{"formula": "SrMg2Sn2", "sg": "I4/mmm", "xc": "r²SCAN+SOC", "V/N [Å³/atom]": 28.1}
{"formula": "SrLi2GeS2Se2", "sg": "C2", "xc": "r2SCAN meta-GGA", "V/N [Å³/atom]": 22.7}
{"formula": "Hf3ScP4", "sg": "P3m1", "xc": "SevenNet-l3i5 (machine-learned potential)", "V/N [Å³/atom]": 18.3}
{"formula": "AlBN2", "sg": "P3m1", "case": "at 2 GPa", "xc": "TM", "V/N [Å³/atom]": 8.1}
{"formula": "NiWTe", "sg": "P3m1", "xc": "BEEF-vdW", "V/N [Å³/atom]": 17.6}
{"formula": "WIr", "sg": "P4/mmm", "xc": "r2SCAN meta-GGA", "V/N [Å³/atom]": 15.0, "lab value": "WIr (Pmma): volume = 14.78 Å³/atom (diffraction)"}
{"formula": "In2Al2N3P", "sg": "Cm", "xc": "HISS+SOC", "V/N [Å³/atom]": 14.7}
{"formula": "Ta5Cr", "sg": "C2/m", "xc": "DFT (PBEsol)", "V/N [Å³/atom]": 16.6}
{"formula": "Nb4Pt", "sg": "Fmmm", "xc": "PET-OMAD-S (machine-learned potential)", "V/N [Å³/atom]": 17.0}
{"formula": "4H-tin disulfide", "case": "-2.4% uniaxial strain along [11-20]", "xc": "PET-OMat-S+D3(BJ) (machine-learned potential)", "V/N [Å³/atom]": 22.4}
{"formula": "ScBrI2", "sg": "C2/m", "case": "at 1.5 GPa", "xc": "r²SCAN+D3(BJ)", "V/N [Å³/atom]": 32.8}
{"formula": "Zr2TiAu", "sg": "P4/mmm", "xc": "DFT (PBEsol)", "V/N [Å³/atom]": 19.4}
{"formula": "Sr2Y2O5", "sg": "C2/m", "xc": "MACE-MPA-0 (machine-learned potential)", "V/N [Å³/atom]": 16.5}
{"formula": "GaAlBSb3", "sg": "Imm2", "xc": "PET-MAD-S 1.6 (machine-learned potential)", "V/N [Å³/atom]": 25.2}
{"formula": "TiMoS4", "sg": "R3m", "xc": "rVV10", "V/N [Å³/atom]": 18.9}
{"formula": "hexagonal GaTe", "sg": "P63/mmc", "case": "+2.4% uniaxial strain along [1-100]", "xc": "rVV10", "V/N [Å³/atom]": 32.1, "lab value": "unstrained GaTe (C2/m): volume = 29.94 Å³/atom (diffraction)"}
{"formula": "chalcopyrite copper indium telluride", "xc": "DFT-LDA", "V/N [Å³/atom]": 28.4, "lab value": "volume = 29.33 Å³/atom (diffraction)"}
{"formula": "MgTiGa2", "sg": "P4/mmm", "case": "+0.8% uniaxial strain along [001]", "xc": "DFT (PBEsol)", "V/N [Å³/atom]": 16.0}
{"formula": "Ba2SeH2", "sg": "I4/mmm", "xc": "HSE06 hybrid DFT", "V/N [Å³/atom]": 24.2}
{"formula": "CoPtCu", "sg": "Imm2", "xc": "PET-OMat-S (machine-learned potential)", "V/N [Å³/atom]": 13.0}
{"formula": "FeIr7", "sg": "Fm-3m", "case": "at 5 GPa", "xc": "DFT (PBEsol)", "remark": "not the ground state", "V/N [Å³/atom]": 13.6}
{"formula": "ordered In0.8Al0.2P0.2Sb0.8", "sg": "R3m", "xc": "HSE06 hybrid DFT", "V/N [Å³/atom]": 31.9}
{"formula": "Cs2PdH4", "sg": "P4_2/mnm", "case": "+2.4% uniaxial strain along [001]", "xc": "DFT (PBEsol)", "V/N [Å³/atom]": 23.6}
{"formula": "Ta4NbMo", "sg": "Amm2", "xc": "DFT (PBEsol)", "V/N [Å³/atom]": 17.2}